First-principles data

Q: What does rigid-ion Morse (force field) give for SnGeO4 in P21/c (+0.75% biaxial strain in the (100) plane)?
A: The volume is 11 Å³ per atom.

Q: What does r2SCAN give for rock-salt TaC?
A: The volume is 11 Å³ per atom.
Measurements on it find a volume of 11.04 Å³/atom (diffraction).